DFT results

A two-dimensional (2D) nanosheet of Hf2S3Se was studied in r2SCAN+rVV10, where its calculated widest gap near the Fermi level equals 1.357 eV and its calculated gap between filled and empty levels equals 1.357 eV.

Within r²SCAN, Cs2PuO2Cl4 (space group C2/m) (remark: doubtful: the run may have ended in a false, metastable or unconverged electronic or spin state) is found to have a calculated widest gap near the Fermi level of 0.987 eV and a calculated gap between filled and empty levels of 0.598 eV.

Te substituting for Cl (site 1 of 2) in FrAuCl3 (space group I4/mmm) (1 in 24) was studied in M08-HX (remark: doubtful), where its calculated widest gap near the Fermi level equals 3.496 eV and its calculated gap between filled and empty levels equals 3.496 eV.

Within HISS, HInO2 (space group P2_13) is found to have a calculated widest gap near the Fermi level of 4.592 eV and a calculated gap between filled and empty levels of 4.592 eV. In experiments on HInO2 (Pmn21), the optical gap is 3.7 eV (at an unstated temperature, by diffuse reflectance, on a powder).